{"compound": "Si8GeCSn6", "space_group": "Cm, No. 8", "method": "PBE", "D_calc [g/cm³]": 4.353, "mean nearest-neighbor separation [Å]": 2.362, "unit-cell parameter a [Å]": 14.27, "b [Å]": 8.248, "unit-cell parameter c [Å]": 7.980, "lattice angle β of the conventional cell [deg]": 123.9}
{"compound": "Co2MoB4", "space_group": "Immm, No. 71", "method": "PET-OMat-S (machine-learned potential)", "V/N [Å3/atom]": 8.2, "measured": "volume 8.34 Å³/atom (diffraction)"}
{"compound": "ordered Sc0.6In0.4N", "space_group": "C2/m, No. 12", "method": "PBE", "formation energy [eV/atom]": -0.98}
{"compound": "Al2Cu2Ti3", "space_group": "I4mm, No. 107", "method": "r2SCAN", "unit-cell parameter a [Å]": 2.865, "unit-cell parameter c [Å]": 25.21}
{"compound": "YAlO3", "space_group": "R-3c", "system": "(11-20) surface, 5.3 Å film", "method": "WC", "remark": "doubtful: it includes the strain energy of another functional's geometry", "surface energy σ [J/m^2]": 1.48}
{"compound": "iridium sesquiselenide(010) surface", "space_group": "Pbcn, No. 60", "system": "12.6 Å slab", "method": "PBEsol", "mean nearest-neighbor separation [Å]": 2.421, "vertical distance between the film's topmost and bottommost nuclei [Å]": 12.05, "minimum distance between any two atoms [Å]": 2.369}
{"compound": "Ga2S2Te", "space_group": "I4_1md, No. 109", "system": "germanium dopant on a gallium site, site fraction 1/12", "method": "r2SCAN", "unit-cell parameter a [Å]": 7.159, "unit-cell parameter c [Å]": 10.22, "mean distance between the dopant and its 4 nearest neighbours [Å]": 2.516, "relative change in mean atomic volume [%]": 0.458}
{"compound": "Ni3PtGe2Si2", "space_group": "Pm", "method": "PBE", "formation energy [eV/atom]": -0.44}
{"compound": "YBe2N2Br(11-20) surface", "space_group": "P-6m2, No. 187", "system": "9.4 Å slab", "method": "PBE", "remark": "doubtful: the cells may differ in a second way, such as a distortion that only some of them made, so their differences needn't come from the stated change", "electron affinity [eV]": 2.60}
{"compound": "NiRuGe4", "space_group": "R-3m, No. 166", "method": "PBE", "remark": "doubtful: it includes the strain energy of another functional's geometry", "formation energy [eV/atom]": -0.10}
{"compound": "TiZrHf6O16", "space_group": "Amm2, No. 38", "method": "PBEsol", "formation energy [eV/atom]": -3.54}
{"compound": "La3Pb7", "space_group": "Cmmm", "method": "LDA", "V/N [Å3/atom]": 28.6}
{"compound": "zinc monoselenide(110) surface", "system": "8.0 Å slab", "method": "PBE", "electron affinity [eV]": 3.88, "measured": "electron affinity 4.12 eV ((110) face, photoemission ionisation energy minus band gap)"}
{"compound": "Tl5CdLi6", "space_group": "P3m1, No. 156", "method": "PBEsol", "density of states within about 0.4 eV of the Fermi energy [states/eV per atom]": 0.334}
{"compound": "ZnCu(10-10) surface", "space_group": "R-3m, No. 166", "system": "3.8 Å slab", "method": "PBEsol", "surface energy σ [J/m^2]": 1.36}
{"compound": "Sn2GeSeTe2", "space_group": "P3m1", "method": "HSE06", "calculated widest band gap in the vicinity of the Fermi level [eV]": 0.619, "calculated energy of the lowest unoccupied state relative to the highest occupied state [eV]": 0.619}
{"compound": "NiCuS2", "space_group": "P3m1, No. 156", "system": "platinum dopant on a nickel site (site 3 of 3), site fraction 1/9", "method": "PBEsol", "substitutional energy [eV]": 0.47}
{"compound": "NbWAl6", "space_group": "Cmmm", "system": "neutral Al-on-Nb antisite, 32-atom cell", "method": "PBEsol", "density of states within about 0.4 eV of the Fermi energy [states/eV per atom]": 0.362}
{"compound": "Al4CuIr", "space_group": "I422, No. 97", "method": "PBE", "V/N [Å3/atom]": 15.4}
{"compound": "NbTaLi2O6", "space_group": "C2, No. 5", "method": "PBE", "V/N [Å3/atom]": 12.5}
{"compound": "NiPd3Ge2Si2", "space_group": "Pm, No. 6", "method": "MACE-MPA-0 (machine-learned potential)", "V/N [Å3/atom]": 14.9}
{"compound": "TiZrHf6C2N6", "space_group": "Pm, No. 6", "system": "neutral carbon antisite on the nitrogen site (site 1 of 6), 32-atom supercell, referenced to the pure elements", "method": "PET-OMat-S (machine-learned potential)", "formation enthalpy [eV]": 1.48}
{"compound": "HfZrCN", "space_group": "R3m", "system": "Ti substituting for Zr, 1 in 7", "method": "r2SCAN", "substitutional energy [eV]": 0.44}
{"compound": "zinc blende cuprous iodide(110) surface", "system": "8.4 Å slab", "method": "HSE06+D3(BJ)", "electron affinity [eV]": 2.48, "measured": "CuI (F-43m): electron affinity 3 eV"}